DFT results

[r2SCAN+U, Reuss's bound at 300 K] Sr2Co2O5 (Ima2): bulk modulus B = 97 GPa
[PBE+U] BaV2O6·H2O (P212121): bulk modulus B = 22 GPa
[BEEF-vdW] khatyrkite (copper dialuminide): bulk modulus B = 97 GPa; vs experiment: bulk modulus 117 GPa (powder, equation of state fit)
[PBE+D3] V (Im-3m): bulk modulus B = 199 GPa; vs experiment: bulk modulus 154 GPa (single crystal, 298 K, from single-crystal elastic constants)
[BEEF-vdW] orthorhombic barium magnesium fluoride (BaMgF₄) (Cmc2₁, no. 36): bulk modulus B = 55 GPa; vs experiment: bulk modulus 60.65 GPa (orthorhombic, 293 K, adiabatic, Hill average of measured single-crystal constants, ultrasonic pulse)
[HSE06+D3] aluminum nitride (AlN): bulk modulus B = 221 GPa; vs experiment: bulk modulus 209 GPa (wurtzite, ultrasonics)
[revPBE] cubic strontium nitrate (Sr(NO₃)₂) (Pa3̄, no. 205): bulk modulus B = 18 GPa; vs experiment: bulk modulus 33.7 GPa (at 293 K)
[optB88-vdW] tetragonal cerium vanadate (CeVO₄) (I4₁/amd, no. 141): bulk modulus B = 107 GPa; vs experiment: bulk modulus 112 GPa (powder, high-pressure XRD)